{"formula": "UV2O8", "sg": "#12", "xc": "r²SCAN+rVV10", "volume [Å³/atom]": 12.8, "measured": "UV2O8 (Pnma): volume 15.90 Å³/atom (diffraction)"}
{"formula": "DyIr3Be2", "sg": "#191", "xc": "r2SCAN", "density [g/cm³]": 14.63, "states at Fermi level [per eV per atom]": 0.548}